DFT results

Calculations on MgLa2FeO6 (C2/m) (at 4 gigapascals) with DFT (r2SCAN) (remark: doubtful: the cells may be in different spin or electronic states, so their differences needn't come from the stated change) yield a lattice constant a of 9.398 Å, a lattice constant b of 5.359 Å, a lattice constant c of 5.474 Å, a density of 6.699 g/cm³, a mean distance to the nearest neighbour of 1.990 Å and a shortest distance from Fe to its first shell of neighbours of 1.862 Å.
Calculations on Y2CF2 (P-3m1) with DFT (PBEsol) yield a lattice constant a of 3.627 Å, a lattice constant c of 6.327 Å, a density of 5.249 g/cm³ and a mean distance to the nearest neighbour of 2.387 Å. Measurements on it find a = 3.665, c = 6.297 Å (300 K, powder XRD).
With rev-vdW-DF2, we obtain for SrMnCl4 (P2/m) (moments aligned in the same direction) a lattice constant a of 5.762 Å, a lattice constant b of 3.970 Å, a lattice constant c of 7.001 Å, a density of 2.950 g/cm³ and a mean distance to the nearest neighbour of 2.611 Å.
Calculations on C6H8N10O10 (P-1) ((010)-plane biaxial strain: -1.6%) with HSE06+D3 yield a lattice constant a of 6.590 Å, a lattice constant b of 6.834 Å, a lattice constant c of 8.046 Å, a density of 1.875 g/cm³, a mean distance to the nearest neighbour of 1.202 Å and a shortest distance from H to its first shell of neighbours of 1.021 Å. In experiments on C6H8N10O10 (P-1), a = 6.713, b = 6.77, c = 8.138 Å (173 K, X-ray diffraction, on the paper's own axes).
With hybrid DFT (HSE06), we obtain for Ga2AlN3 (P3m1) ((0001)-plane biaxial strain: +1%) a lattice constant a of 3.188 Å, a lattice constant c of 15.27 Å, a density of 5.149 g/cm³, a mean distance to the nearest neighbour of 1.924 Å, a shortest distance from Al to its first shell of neighbours of 1.893 Å and a longest distance from Al to its first shell of neighbours of 1.924 Å.
With r²SCAN+D3(BJ), we obtain for SrBi2O4 (C2/m) a lattice constant a of 19.25 Å, a lattice constant b of 4.337 Å, a lattice constant c of 6.006 Å, a density of 7.561 g/cm³, a mean distance to the nearest neighbour of 2.132 Å and a β of the conventional cell of 93.55 °. When SrBi2O4 (C2/m) is measured, a = 19.301, b = 4.356, c = 6.105 Å (X-ray powder diffraction, on the paper's own axes) and the density is 7.392 g/cm³ (from XRD lattice parameters).
With hybrid DFT (HSE06), we obtain for Mg2ZnHgSSe3 (Pm) (at 2 gigapascals) a lattice constant a of 6.683 Å, a lattice constant b of 4.102 Å, a lattice constant c of 7.138 Å, a density of 4.952 g/cm³, a mean distance to the nearest neighbour of 2.450 Å and a shortest distance from S to its first shell of neighbours of 2.422 Å.
Calculations on Sc2SSe2 (I41md) (at 2 gigapascals) with hybrid DFT (HSE06) yield a lattice constant a of 7.283 Å, a lattice constant c of 11.81 Å, a density of 2.968 g/cm³, a mean distance to the nearest neighbour of 2.449 Å and a mean distance from the Sc site to its 4 nearest neighbours of 2.525 Å.